Computed values

Q: What does GFN1-xTB (tight binding) give for InGaN2 (Pmn21)?
A: The volume is 15 A^3/atom.

Q: What does DFT-PBEsol give for trigonal ordered Ga<sub>0.125</sub>Al<sub>0.875</sub>N (P3m1, No. 156)?
A: The volume is 11 A^3/atom.

Task: estimate the MACE-MPA-0+D3(BJ) (machine-learned potential) result for trigonal ordered W<sub>0.5</sub>Mo<sub>0.5</sub>Se<sub>2</sub> (P-3m1, No. 164) (under uniaxial strain of -0.5% in the [11-20] direction).
Answer: volume 20 A^3/atom

Q: What does DFT-PBE give for trigonal ordered Cd<sub>0.5</sub>Zn<sub>0.5</sub>O (P3m1, No. 156) (-1.2% biaxial strain parallel to (0001))?
A: The volume is 14 A^3/atom.

Task: estimate the DFT-PBE result for rhombohedral ordered ZnSe<sub>0.5</sub>Te<sub>0.5</sub> (R3m, No. 160).
Answer: volume 27 A^3/atom

Task: estimate the DFT (r2SCAN) result for Cs2HgGeCl6 (Amm2) (+1.5% uniaxial strain along [001]).
Answer: volume 31 A^3/atom

Q: What does PET-OMat-S (machine-learned potential) give for rhombohedral ordered Ge<sub>0.2</sub>Si<sub>0.8</sub> (R3m, No. 160)?
A: The volume is 21 A^3/atom.

In the lab, unstrained TiS2 (P-3m1) shows a volume of 18.96 Å³/atom (diffraction).
Q: What does DFT (LDA) give for trigonal TiS<sub>2</sub> (P-3m1, No. 164) (under uniaxial strain of +2.25% in the [11-20] direction)?
A: The volume is 18 A^3/atom.